Computed values

Within HSE, the (110) surface of Hf2MnRh (P4/mmm) (8.9 Å film) is found to have a calculated E_gap of 0.00 eV.
Within GGA-PBEsol, Cd2ZnSe3 (11-20) (P3m1) (6.3-Å-thick slab) is found to have a calculated E_gap of 1.59 eV. As measured, bulk Cd2ZnSe3 (alloy, P63mc) has a band gap of 1.99 eV (295 K, photoluminescence).
Within optB88-vdW, NbMo3 (0001) (R-3m) (3.7-Å-thick slab) is found to have a calculated E_gap of 0.00 eV.
Within HSE, SrCaRu2Pb4O12 (P-1) is found to have a calculated E_gap of 0.00 eV.
Mg2SiSe4 (Fd-3m) was studied in HSE, where its calculated E_gap equals 0.99 eV.
Within HSE, a (010) thin film of Ba5ZnIn2 (thickness ≈ 7 Å, indices referred to the ordered cell, La substituted for the outermost Ba) is found to have a calculated E_gap of 0.00 eV.
Within HSE, Co5Pd (10-10) (P-3m1) (13.1-Å-thick slab) is found to have a calculated E_gap of 0.00 eV.
Within LDA, HgZnSn2Sb4 (Ama2) is found to have a calculated E_gap of 0.00 eV.
Within LDA, the (110) surface of YRuRhSn (F-43m) (4.6 Å film) is found to have a calculated E_gap of 0.00 eV.
Within HSE, a (001) thin film of ZrAuAl2 (thickness: approx. 13 Å, indexing: ordered cell) is found to have a calculated E_gap of 0.00 eV.
Within HSE12s, a 2D sheet of ordered WSe0.5Te1.5 (P21/m) (2 monolayers) is found to have a calculated E_gap of 1.34 eV.
A (100) thin film of SrIn2Bi (thickness: approx. 10 Å, indexing: ordered cell) was studied in HSE, where its calculated E_gap equals 0.00 eV.
Within HSE, Cs2LiCrBr6 (10-10) (P-3m1) (12.9-Å-thick slab) is found to have a calculated E_gap of 2.92 eV.
BaSn2O3 (110) (C2/c) (15.0-Å-thick slab) was studied in HISS+SOC, where its calculated E_gap equals 1.83 eV.
Within GGA-PBEsol, Ba4Mg3Ag (110) (P4/mmm) (8.9-Å-thick slab) is found to have a calculated E_gap of 0.00 eV.
Within HSE, TaW2Mo (F-43m) is found to have a calculated E_gap of 0.00 eV.
Within HSE06+D3(BJ), a sheet of TaWS4 (Pmmn) (2 layers) is found to have a calculated E_gap of 0.00 eV.
The (101) surface of PtIn2 (I4/mcm) (6.4 Å film) was studied in AM05, where its calculated E_gap equals 0.00 eV.
Within r²SCAN, CrRuIrGa (110) (F-43m) (8.4-Å-thick slab) (remark: not the ground state; doubtful) is found to have a calculated E_gap of 0.00 eV.
Within HSE, Zr2TaSiC4 (11-20) (P3m1) (6.8-Å-thick slab) is found to have a calculated E_gap of 0.44 eV.
Within HISS+SOC, a (10-10) thin film of Sr6RhSb2 (thickness: approx. 8 Å, indexing: ordered cell) is found to have a calculated E_gap of 0.00 eV.
Within HSE, GaAl4AsSb4 (100) (Imm2) (8.6-Å-thick slab) is found to have a calculated E_gap of 1.40 eV.
Within HISS, PtNi2Ga (100) (I-4m2) (7.5-Å-thick slab) is found to have a calculated E_gap of 0.00 eV.
A (100) film of Li5CuO4 (about 10 Å thick (on the ordered crystal's own axes)) was studied in HISS, where its calculated E_gap equals 3.33 eV.